First-principles data

Task: estimate the PET-OMat-S (machine-learned potential) result for tetragonal AgScSe2 [P4/mmm, no. 123].
Answer: shear modulus (Hill average) 21.26 GPa, Young's modulus (Hill average) 58.25 GPa, elastic constant C11 104.7 GPa, elastic constant C12 59.50 GPa, elastic constant C13 54.91 GPa and elastic constant C33 125.2 GPa

Task: estimate the DFT-HSE06 result for trigonal Ge2Si [P3m1, no. 156].
Answer: calculated band gap 0.68 eV

Q: What does r2SCAN+rVV10 give for PbCd2SeTe2 [Cm] (remark: doubtful: it includes the strain energy of another functional's geometry)?
A: The formation energy is -0.46 eV per atom.

Q: What does DFT-PBEsol give for Ni2TiAl [Fm-3m]?
A: The density of states within about 0.2 eV of the Fermi level is 0.854 states/eV per atom and the mean Fermi velocity is 2.891 10⁵ m/s.

Task: estimate the DFT-PBEsol result for monoclinic KO3Cl [P21/m, no. 11] (remark: without LO-TO splitting).
Answer: highest zone-center phonon frequency 936 cm⁻¹
In the lab, it shows a highest zone-centre phonon of 982 cm⁻¹ (Raman).

Task: estimate the DFT-PBE result for RuCoPtAl3 [P4mm].
Answer: calculated band gap 0.00 eV

Task: estimate the DFT-r2SCAN result for CdSnZnO3 [Pmm2].
Answer: formation energy -1.23 eV per atom

Task: estimate the HSEsol result for cubic perovskite cesium magnesium fluoride (+3% [111] uniaxial strain, lateral dimensions fixed).
Answer: calculated smallest direct gap 8.693 eV

Task: estimate the DFT-PBE result for SnSi5C4Ge2 [P3m1] (+3% biaxial strain in the (10-10) plane).
Answer: lattice constant c 17.88 Å, density 4.112 g/cm³, mean distance to the nearest neighbour 2.014 Å, shortest distance from Ge to its first shell of neighbours 2.306 Å, longest distance from Ge to its first shell of neighbours 2.480 Å and strain normal to the (10-10) plane -2.023 %

Q: What does HSE06@PBE give for LiGaHf2O6 [Pmm2]?
A: The calculated smallest direct gap is 3.349 eV.

Q: What does DFT-PBE give for wurtzite magnesium oxide [P63mc, no. 186]?
A: The volume is 12.5 Å³ per atom.
Experimentally, MgO (Fm-3m) has a volume of 9.35 Å³/atom (300 K, diffraction).

Task: estimate the r2SCAN+D3(BJ) result for gray selenium.
Answer: volume 27.0 Å³ per atom
In experiments on Se (P3121), the volume is 27.26 Å³/atom (diffraction).

Q: What does DFT-PBE give for cubic CsPbI3 (cesium lead triiodide) [Pm-3m, no. 221] (with the lattice vectors of CsPbBr3)?
A: The mean distance to the nearest neighbour is 3.246 Å and the mean distance from the I site to its 2 nearest neighbours is 2.997 Å.

Task: estimate the SevenNet-0 (machine-learned potential) result for zinc-blende GaAs [F-43m] (+2% uniaxial strain along [110]).
Answer: lowest optical phonon at the zone centre (negative if imaginary) 213.6 cm⁻¹

Task: estimate the HSE06@PBE result for trigonal GST-147 (-0.8% (0001) biaxial strain) (remark: doubtful: the step to a band edge, which was taken from another method's bands, may not hold here).
Answer: calculated band gap 0.35 eV
In the lab, GeSb4Te7 (amorphous) shows an optical gap of 0.5 eV (film, optical transmission).

Task: estimate the GW (G0W0 from PBE) result for trigonal Ge3S2Se [P-3m1, no. 164] (remark: doubtful: the gap is so narrow that the bands may be crossed or inverted).
Answer: calculated smallest direct gap 0.145 eV

Q: What does DFT-PBEsol give for ZrCo6Ge6 [P6/mmm] (+1.6% biaxial strain in the (11-20) plane)?
A: The density of states within about 0.4 eV of the Fermi level is 0.734 states/eV per atom.

Q: What does DFT-r2SCAN give for GeSi4C4Sn [Imm2] (+1% biaxial strain in the (001) plane)?
A: The density of states within about 0.2 eV of the Fermi level is 0.085 states/eV per atom.

Q: What does DFT-PBEsol give for orthorhombic GeSiO4 [Pmn21, no. 31] (strained +1.5% in shear between [001] and [100]) (remark: without LO-TO splitting)?
A: The highest zone-center phonon frequency is 894 cm⁻¹.

Task: estimate the SCAN result for monoclinic Ga3AlN4 [Cm, no. 8].
Answer: calculated smallest direct gap 2.796 eV
When Ga3AlN4 (alloy, P63mc) is measured, the band gap is 3.95 eV (film, 106 nm, 300 K, spectroscopic ellipsometry).

Q: What does MS2 give for CsPbBr3 [Amm2] (remark: doubtful: it includes the strain energy of another functional's geometry)?
A: The energy relative to the Pm-3m structure is -13.78 meV/atom.

Task: estimate the DFT (LDA) result for trigonal Co2Pd [P-3m1, no. 164] (+0.75% (0001) biaxial strain).
Answer: lattice constant a 2.583 Å, lattice constant c 6.112 Å, density 10.55 g/cm³, mean distance to the nearest neighbour 2.437 Å, shortest distance from Pd to its first shell of neighbours 2.583 Å and longest distance from Pd to its first shell of neighbours 2.607 Å

Q: What does SevenNet-0+D3(BJ) (machine-learned potential) give for trigonal Ba3ZrPb2O9 [P-3m1, no. 164]?
A: The shear modulus (Hill average) is 66.95 GPa, the Young's modulus (Hill average) is 168.3 GPa, the elastic constant C11 is 202.2 GPa, the elastic constant C12 is 69.45 GPa, the elastic constant C13 is 75.81 GPa and the elastic constant C33 is 193.5 GPa.

Task: estimate the DFT-PBEsol result for Li2NF [P-6m2] (at 10 GPa).
Answer: density of states within about 0.2 eV of the Fermi level 0.096 states/eV per atom